DFT results

Task: estimate the r2SCAN meta-GGA result for Zr4NbGa3 [I4/mmm].
Answer: formation energy -0.47 eV/atom

Q: What does r2SCAN meta-GGA give for SbNi2GaO6 [R3]?
A: The magnetic moment is 0.00 μB/atom.

Task: estimate the r2SCAN+rVV10 result for In5Ni4 [I4/mmm].
Answer: density of states within about 0.2 eV of the Fermi level 0.521 states/eV per atom

Q: What does DFT (PBEsol) give for Zn2CaO3 [I-4m2] (remark: doubtful)?
A: The hole mass (harmonic mean over directions) is 2.001 m_e.

Q: What does vdW-DF-cx give for yttrium fluoroselenide (YSeF) [C2/m]?
A: The formation energy is -2.99 eV/atom.

Task: estimate the WC result for Fe3Cd2Ge [R-3m] (remark: doubtful: it includes the strain energy of another functional's geometry).
Answer: formation energy 0.11 eV/atom

Q: What does DFT (PBEsol) give for RhLiRb2F6 [Fm-3m]?
A: The electron effective mass is 2.64 m_e.

Q: What does HSE06 hybrid DFT give for Cu4PtNb [F-43m]?
A: The density of states within about 0.2 eV of the Fermi level is 0.391 states/eV per atom.

Task: estimate the DFT (PBEsol) result for AlScYLaO6 [R3] (+0.8% isotropic strain within the (0001) plane).
Answer: energy relative to the unstrained cell 1.678 meV/atom and mean in-plane stress, positive in tension 3.137 GPa

Q: What does r2SCAN meta-GGA give for Rb2MoOCl5 [I4mm] (-1% biaxial strain in the (110) plane)?
A: The largest spin moment on one atom is 0.878 μB, the energy relative to the unstrained cell is 0.530 meV/atom and the mean in-plane stress, positive in tension is -0.240 GPa.

Q: What does DFT-LDA give for ICl3 [P-1]?
A: The calculated smallest direct gap is 1.677 eV.

Task: estimate the HSE06 hybrid DFT result for Li2SrAsP [I4mm].
Answer: calculated smallest direct gap 1.206 eV

Q: What does r2SCAN+rVV10 give for TaPt2S6 [C2/m]?
A: The density of states within about 0.2 eV of the Fermi level is 0.546 states/eV per atom.

Task: estimate the PBEsol+DMFT result for manganese aluminum boride MAB phase (-2% [001] uniaxial strain).
Answer: largest lasting moment of a d shell in the paramagnet 0.374 μB, largest instantaneous moment of a d shell 1.837 μB and mass enhancement of the quasiparticles 1.516

Task: estimate the HSE06+D3 result for selenium monosulfide (SeS) [P1] (+3% isotropic strain within the (001) plane) (remark: doubtful: two programs disagree under rev-vdW-DF2).
Answer: lattice constant a 4.738 Å and lattice constant b 4.794 Å

Q: What does vdW-DF3-opt2 give for TaMoTiC3 [P3m1] (P = 12 GPa)?
A: The volume is 10.1 Å³/atom.

Task: estimate the HSEsol result for Pt4Co3Fe8Mn [P4mm].
Answer: density of states within about 0.4 eV of the Fermi level 0.338 states/eV per atom, spin polarisation near the Fermi level -43.40 % and largest spin moment on one atom 3.461 μB

Task: estimate the rev-vdW-DF2 result for W2Sn2S3Se5 [P3m1].
Answer: formation energy -0.31 eV/atom

Q: What does WC give for Fe2PtNi5 [Cmmm] (+0.5% biaxial strain in the (001) plane)?
A: The magnetic moment is 1.20 μB/atom.

Task: estimate the HSE06 hybrid DFT result for Hg4ZnMgTe6 [Cm].
Answer: calculated band gap 0.74 eV

Task: estimate the r2SCAN meta-GGA result for HgSn4Se5 [R-3m].
Answer: density 6.704 g/cm³, mean distance to the nearest neighbour 2.970 Å, lattice constant a 4.239 Å, lattice constant c 51.12 Å and mean distance from the Hg site to its 6 nearest neighbours 2.942 Å

In experiments on N2 (Pa-3), the optical gap is 8.5 eV (film, 6 K, VUV absorption).
Q: What does GW (G0W0 from HSE06) give for nitrogen (N) [R-3c]?
A: The calculated smallest direct gap is 14.08 eV.

Q: What does DFT (PBEsol) give for Al2Co4FeCr [R-3m]?
A: The formation energy is -0.29 eV/atom.

Q: What does r2SCAN meta-GGA give for A15 CoV3 (+1% [110] uniaxial strain)?
A: The volume is 12.3 Å³/atom.